Computed values

Calculations on CoRhFeGa [Pmmm] with r²SCAN+SOC yield a net spin moment of 1.23 Bohr magnetons per atom.
With BLYP, we obtain for AgIr7 [P4/mmm] (-1.5% biaxial strain in the (110) plane) a density of states N(E) averaged over approximately E_F ± 0.2 eV of 1.026 states/eV per atom, a strain energy per atom of 9.148 meV/atom and a ⟨σ_∥⟩ (tension positive) of -6.263 GPa.
Calculations on CsCuTe [P21/m] with MACE-MPA-0 (machine-learned potential) yield a highest Gamma-point phonon wavenumber of the calculated cell of 274.0 1/cm.
With HSE, we obtain for La4CuIn [P4/mmm] (remark: doubtful: it relaxed to a cell whose proportions differ from the given one's by over 8%) an average volume per atom of 32.5 A^3/atom.
With HISS, we obtain for Tl2GeS [I-42d] an average volume per atom of 29.3 A^3/atom.
With HSE, we obtain for Ba2SrGa2AsP3 [Cm] a computed E_gap of 0.56 eV.
Calculations on lead monoselenide [P63mc] with DFT-LDA (remark: without LO-TO splitting) yield a top zone-centre optical mode of 186 1/cm.
With PET-OMat-S (machine-learned potential), we obtain for Y2Pd4SnSi3 [Amm2] a Hill-averaged shear modulus G_H of 34.22 GPa, a VRH Young's modulus of 93.37 GPa, a VRH Poisson's ratio of 0.364, a polycrystalline longitudinal elastic wave velocity v_l of 4.701 km s⁻¹, a polycrystalline shear wave velocity of 2.174 km s⁻¹ and a Debye temperature from elastic wave velocities of 275.7 K.
With HSE06+BSE, we obtain for Cs2AgF3 [Immm] a binding energy of the first direct exciton of 2.072 eV.
Calculations on CdZn2S2Se [I-4m2] (at p = 1 GPa) with GGA-PBEsol (remark: without LO-TO splitting) yield a top zone-centre optical mode of 312 1/cm.
With WC, we obtain for Cs2ZnCl2Br2 [I4/mmm] an average volume per atom of 32.5 A^3/atom.
With GGA-PBEsol, we obtain for Ba2CoIr3As4 [C222] (remark: doubtful: it relaxed to a cell whose proportions differ from the given one's by over 8%) an average volume per atom of 20.3 A^3/atom.
Calculations on Pb2Fe2OS2F2 [I4/mmm] (ε_biax = -2% in the (001) plane) with HISS yield a net spin moment of 0.89 Bohr magnetons per atom.
Calculations on B4P2BiSb [P-4m2] with rev-vdW-DF2 yield a wavenumber of the lowest-lying optical phonon at the Brillouin zone centre (negative if imaginary) of 89.75 1/cm.
Calculations on BaPb2MgO [P4/mmm] with MACE-MPA-0 (machine-learned potential) yield a wavenumber of the lowest-lying optical phonon at the Brillouin zone centre (negative if imaginary) of -234.4 1/cm.
Calculations on MgRh5 [P-62m] with DFT-LDA yield a ΔH_f of -0.09 eV per atom.
With HSE, we obtain for CdZnSe2 [Pmc21] a computed smallest valence-to-conduction band gap at the same k-point of 1.823 eV. As measured, CdZnSe2 (alloy, F-43m) has a band gap of 2.1 eV (experimental value quoted from Adachi's 2009 compilation).
Calculations on YMoN3 [Ama2] with r²SCAN yield a longest N bond length in the first coordination shell of 2.142 Å.
Calculations on YPb2SbO6 [C2/m] with HSE yield an average volume per atom of 14.3 A^3/atom. Experiment gives YPb2SbO6 (C2/c) a volume of 14.33 Å³/atom (300 K, diffraction).
With r²SCAN-L, we obtain for Al3B3P4As2 [P3m1] an average volume per atom of 16.7 A^3/atom.
Calculations on hexagonal tungsten silicide (uniaxial ε_[11-20] = +1.6%, ε_⊥ = 0) with GGA-PBEsol (remark: without LO-TO splitting) yield a top zone-centre optical mode of 415 1/cm. In the lab, WSi2 (I4/mmm) shows a highest zone-centre phonon of 450 cm⁻¹ (film, Raman scattering).
With SevenNet-0 (machine-learned potential), we obtain for NbRhPtPd [I-4m2] a ΔH_f of -0.56 eV per atom.
With BEEF-vdW, we obtain for In3TiRh4 [P4/mmm] a computed E_gap of 0.00 eV.
Calculations on CdSnGeO4 [Pmc21] with GGA-PBEsol yield a computed smallest valence-to-conduction band gap at the same k-point of 0.471 eV.